{"formula": "AgRbO2", "sg": "Cmcm", "xc": "DFT (r2SCAN)", "V/N [Å3/atom]": 21.2}
{"formula": "Sc7CoCl12", "sg": "R-3", "xc": "r2SCAN+rVV10", "V/N [Å3/atom]": 22.7}
{"formula": "ZnBeSi2As4", "sg": "I-4", "xc": "r2SCANh", "V/N [Å3/atom]": 20.1}
{"formula": "SnPdSe2", "sg": "R-3m", "xc": "r2SCAN+rVV10", "V/N [Å3/atom]": 21.0}
{"formula": "Pt5TiP", "sg": "P4/mmm", "xc": "DFT (r2SCAN)", "V/N [Å3/atom]": 15.2}
{"formula": "V2Ta2BaO11", "sg": "R-3m", "xc": "DFT (r2SCAN)", "V/N [Å3/atom]": 15.7}
{"formula": "Rb2PdF5", "sg": "P4/mmm", "xc": "DFT (r2SCAN)", "V/N [Å3/atom]": 19.5}
{"formula": "rooseveltite (BiAsO4)", "xc": "DFT (r2SCAN)", "V/N [Å3/atom]": 13.5, "experimental value": "volume = 13.35 Å³/atom (diffraction)"}